With r2SCAN, we obtain for AlC₂Mo₂NSc₂ in P6₃/mmc an E_f of -0.86 eV per atom.
Calculations on defect chalcopyrite Al₂HgS₄ with r2SCAN+D4 yield a volumetric mass density of 4.06 g/cm³ and an energy relative to competing phases of -20 meV per atom. When it is measured, the density is 4.11 g/cm³ (tetragonal, chalcopyrite type, X-ray density).
Calculations on TiAuAl in F-43m with PBEsol yield an E_f of -0.45 eV per atom.
With r2SCAN, we obtain for barium tellurite (BaTeO₃) in R3m an ε_inf of 4.75, a min ω_opt(Γ) of -24 cm-1 and a maximum zone-center phonon frequency with LO-TO splitting of 695 cm-1.
With HSE06, we obtain for monoclinic sodium antimony disulfide a calculated minimum direct band gap of 1.31 eV. In the lab, NaSbS2 (alloy, Fm-3m) shows a smallest direct gap of 2.0 eV (film, optical absorption).
Calculations on F₆Ra₂Sr in I4/mmm with HSE06 yield an E_f of -3.94 eV per atom.
Calculations on ClSY in Pmmn with r2SCAN+D4 yield a volumetric mass density of 3.22 g/cm³ and an energy relative to competing phases of 8 meV per atom.
Calculations on sodium fluoride (NaF) in Cmcm with r2SCAN+rVV10 yield an atomic volume of 13.9 Å³ per atom. Experiment gives NaF (Fm-3m) a volume of 12.44 Å³/atom (303 K, diffraction).